Computed values

| Compound | Symmetry | Method | Remark | Formation enthalpy [eV atom⁻¹] | observed |
|---|---|---|---|---|---|
| Pd7Ti | #225 | MS-B86bl | - | -0.35 | - |
| AsCsLi2 | #59 | DFT-r2SCAN | - | -0.73 | - |
| InNaO4Si | #82 | SCAN | doubtful: it includes the strain energy of another functional's geometry | -2.32 | - |
| Al2Te3 | Cc | vdW-DF-cx | doubtful: it includes the strain energy of another functional's geometry | -0.39 | Al2Te3 (phase not stated): formation enthalpy -78 kcal/mol (298 K, combustion microbomb calorimetry) |
| ordered Cd0.8Zn0.2S0.8Se0.2 | #160 | DFT-r2SCAN | - | -0.83 | - |
| Au2Pt3 | #166 | BLYP | doubtful: it includes the strain energy of another functional's geometry | 0.12 | - |
| MgHg5S2Te4 | P3m1 | DFT-r2SCAN | - | -0.31 | - |
| As2CaLaPd2 | #164 | DFT-PBEsol | - | -1.13 | - |
| ordered Mg0.5Cd0.5S0.5Te0.5 | #160 | DFT-r2SCAN | - | -0.98 | - |
| At2CsFr | #123 | optB86b-vdW | - | -1.58 | - |
| CdHg2Zn3S6 | P3m1 | vdW-DF-cx | - | -0.66 | - |
| Br5ClK2Ru | #107 | DFT-r2SCAN | doubtful: it relaxed to a cell whose proportions differ from the given one's by over 8% | -1.29 | - |
| AsMg2O6Sb | #148 | DFT-PBEsol | - | -1.80 | - |
| HfTiNS | P-3m1 | DFT-r2SCAN | - | -1.72 | - |
| As3Ba2I3Ra4 | #2 | PET-MAD-S 1.6 (machine-learned potential) | - | -1.70 | - |
| As2Li3Lu | #164 | DFT-r2SCAN | - | -1.14 | - |
| Ag3Al2GaS6 | #157 | DFT-r2SCAN | - | -0.74 | - |
| GaMgNiSr | #160 | DFT-PBEsol | - | -0.23 | - |
| GePbSSe2Sn | #38 | DFT-PBEsol | - | -0.37 | - |
| ordered Ba0.5Ca0.5ZnPb | #164 | DFT-HSE06 | - | -0.48 | - |
| beta-CuPd | - | DFT-HSE06 | doubtful: it includes the strain energy of another functional's geometry | -0.22 | formation enthalpy -25.3 kJ/mol |
| ordered Mg0.5Cd0.25Hg0.25S0.25Se0.75 | #38 | SG4 | - | -0.75 | - |
| CuLaZn2 | #216 | LAK | - | -0.20 | - |
| Mg4STe2Se | Pm | vdW-DF-C09 | - | -1.09 | - |
| Sr2PdPtPb6 | Amm2 | optB88-vdW | doubtful: it includes the strain energy of another functional's geometry | -0.32 | - |
| TiMoGe4 | Cmmm | DFT (LDA) | - | -0.32 | - |
| BrMgO6Tl | #149 | DFT-r2SCAN | doubtful | -0.58 | - |
| ordered Mg0.125Cd0.875S0.125Se0.875 | #156 | PET-OMAD-S (machine-learned potential) | - | -0.65 | - |
| Ag3NaSe4Zr | #215 | PET-OMAD-S (machine-learned potential) | - | -0.67 | - |
| O6Pb2SiTi | #123 | DFT-PBEsol | - | -2.15 | - |
| BaO3Ti | #148 | DFT-PBEsol | - | -3.09 | BaO3Ti (P4mm): formation enthalpy -1659.8 kJ/mol (298 K) |
| CScSnZr | #186 | rVV10 | - | -0.76 | - |